DFT results

We ran r²SCAN on orthorhombic V3B4 (space group Immm) and found that its ΔH_f is -0.88 eV atom⁻¹. In the lab, V3B4 (Immm) shows a formation enthalpy of -486.6 kJ/mol, or -0.72047 eV/atom (298 K). When the (01-14) face of trigonal AlRbP (space group P-3m1) is calculated with r²SCAN, the work function Φ is 2.16 eV. We ran r²SCAN on TiCrC2 (space group R-3m) and found that its density ρ is 5.45 g/cm³, its ΔE vs. competing phases is 67 meV/atom, its atomization energy per atom is 6.27 eV atom⁻¹ and its D(E_F) is 0.49 per eV per atom. When monoclinic Mn2MoP12 (space group C2/c) is calculated with HSE06, the ΔH_f is -0.24 eV atom⁻¹. When trigonal V2SnO6 (space group P-31m) is calculated with r²SCAN, the G is 113 GPa and the Young's modulus is 291 GPa. When monoclinic VTi2O4 (space group C2/m) is calculated with r2SCANh, the calculated band gap is 1.47 eV. When Zn2(BO3)(OH) (space group P21) is calculated with r²SCAN, the ΔH_f is -1.84 eV atom⁻¹. In the lab, it shows a formation enthalpy of -3030 kJ/mol for Zn4B2H2O8 (powder, solution calorimetry in hydrochloric acid). We ran r2SCAN+U on La2ZnNiO6 (space group R-3) and found that its G is 62 GPa and its Young's modulus is 166 GPa. We ran AFQMC on cohesion (against r2SCAN) on ilmenite-type zinc tin trioxide and found that its AFQMC correction to the cohesive energy is 0.02 eV atom⁻¹. We ran r²SCAN on Zr2Si (space group I4/mcm) and found that its exothermicity of the H2 uptake reaction is 1.74 eV per molecule and its relative mass taken up as H2 in the first step is 0.48 %. We ran r²SCAN on tetragonal Pd15Th4Ca (space group P4/mmm) and found that its density ρ is 11.73 g/cm³, its ΔE vs. competing phases is 2 meV/atom, its atomization energy per atom is 5.27 eV atom⁻¹ and its D(E_F) is 0.14 per eV per atom. We ran the RPA on a reaction (on r2SCAN's orbitals) on B2 IrY and found that its ΔE(RPA) for releasing Y(s) is 0.94 eV per Y atom. When monoclinic Ag3P11 (space group Cm) is calculated with r²SCAN, the density ρ is 3.84 g/cm³, the ΔE vs. competing phases is -6 meV/atom and the atomization energy per atom is 3.33 eV atom⁻¹. Experiment gives Ag3P11 (Cm) a density of 3.88 g/cm³ (monoclinic, X-ray density, X-ray diffraction). When the (0001) face of hexagonal AlAuTi (space group P6_3/mmc) is calculated with r²SCAN, the surface energy per unit area is 1.47 J/m^2. When orthorhombic V3MgO7 (space group Pnma) is calculated with derived from the RPA on the spins' coupling (on r2SCAN+U's orbitals) (remark: too small to rank the orders), the RPA energy of the ferromagnetic state relative to the most stable antiparallel order is 2.6 meV per magnetic atom. We ran r2SCAN+rVV10 on monoclinic Na2GeS3 (space group P2_1/c) and found that its density ρ is 2.61 g/cm³, its ΔE vs. competing phases is -10 meV/atom and its atomization energy per atom is 3.59 eV atom⁻¹. Measurements on it find a density of 2.6 g/cm³ (monoclinic, calculated from lattice parameters, X-ray). We ran derived from the RPA on formation and cohesion (on r2SCAN's orbitals) on CuGaSnS4 (space group I-4) and found that its random-phase approximation (RPA) formation energy E_f normalized per S atom is -1.10 eV. When ZnTa2O6 (space group Imm2) is calculated with HSE06, the calculated band gap is 4.47 eV. In experiments on ZnTa2O6 (Pbcn), the band gap is 4.36 eV. We ran HSE06 on Al4SbAs3 (space group P-43m) and found that its calculated band gap is 1.36 eV. When tetragonal In2Se2S (space group I4_1md) is calculated with the RPA on formation and cohesion (on r2SCAN's orbitals) (remark: from fcc In), the formation energy E_f at the RPA level is -0.601 eV atom⁻¹. When monoclinic dithallium tritelluride (space group C2/c) is calculated with HSE06, the calculated E_g^dir is 1.18 eV and the calculated electronic band gap E_g with SOC included is 0.84 eV. Experimentally, it has a band gap of 0.7 eV (single crystal, conductivity and Hall effect) and a band gap of 0.7 eV. When Na4FeAl3O8 (space group P1) is calculated with r²SCAN, the bulk modulus B_0 is 85 GPa. When tetragonal Ni2ThGe2 (space group I4/mmm) is calculated with r²SCAN, the calculated band gap is 0.00 eV. We ran r2SCAN+rVV10 on the (102) surface of NaAlS2 (space group I-42d) and found that its surface energy per unit area is 0.75 J/m^2.